Simulation summary

Within PBEsol, Au₂InBi (space group P4/mmm) (uniaxial [100] strain of -2.25%, laterally clamped) (remark: doubtful) is found to have an elastic strain energy of 4.152 meV atom⁻¹.
Ba₂HgSbBi (space group Cmc2₁) was studied in r2SCAN, where its longest center-to-vertex distance in the Ba coordination polyhedron equals 3.594 angstrom.
Ga₂Sb₂Te₅Se (space group P1) was studied in mBJ, where its calculated minimum direct band gap equals 1.330 eV.
AuVF6 (space group R-3) was studied in PBEsol, where its ΔE_f equals -2.09 eV/atom.
SrCaZnP₂ (space group Cmc2₁) (ε_biax = -1% in the (001) plane) was studied in PET-OMat-S+D3(BJ) (machine-learned potential), where its V/N equals 22.3 Å³/atom.
Within HSE06, CsAuTe (space group Cmcm) is found to have a V/N of 44.7 Å³/atom. When CsAuTe (Pmma) is measured, the volume is 39.55 Å³/atom (diffraction).
Within LDA, CaMnO2 (space group P4/mmm) (on the lattice of CaFeO2) is found to have a density of states N(E) averaged over approximately E_F ± 0.2 eV of 0.356 states/eV per atom, a Fermi-surface average of v_F of 2.523 10⁵ m/s, a spin polarisation in the vicinity of the Fermi level of -59.86 % and a highest spin magnetic moment among all atomic sites of 2.991 μB.
TaRhAu (space group I4mm) (ε_biax = -1.2% in the (001) plane) was studied in PET-OMat-S (machine-learned potential), where its V/N equals 16.4 Å³/atom.
Within r2SCAN+SOC, Hf₃Sn₂ (space group P4/mbm) is found to have a calculated band-gap energy of 0.00 eV.
Within PBEsol, Ga₄Al₄P₅As₃ (space group Pmm2) is found to have a hole eff. mass (directional harmonic avg.) of 0.234 m_0.
La₂Ti₂HfZrPt₄ (space group C222) (cell parameters taken from La₂Sc₂HfZrPt₄) was studied in r2SCAN+SOC, where its density of states N(E) averaged over approximately E_F ± 0.2 eV equals 0.804 states/eV per atom.
CrBiSe₂ (space group R-3m) (cell parameters taken from CrBiS₂) was studied in HSE06, where its highest spin magnetic moment among all atomic sites equals 2.965 μB.
Within rVV10, α-ruthenocene (C₁₀H₁₀Ru) is found to have a calculated band-gap energy of 3.13 eV.
Within LAK, TaNbCr2Mo2 (space group Imm2) (remark: doubtful: it includes the strain energy of another functional's geometry) is found to have a ΔE_f of 0.23 eV/atom.
Within PBEsol, RuNi5 (space group Amm2) is found to have a ΔE_f of 0.09 eV/atom.
YMn3Ga9 (space group C2/m) (+3% uniaxial strain along [001]) was studied in PBEsol, where its longest center-to-vertex distance in the Mn coordination polyhedron equals 2.680 angstrom and its average Poisson strain equals -1.021 %.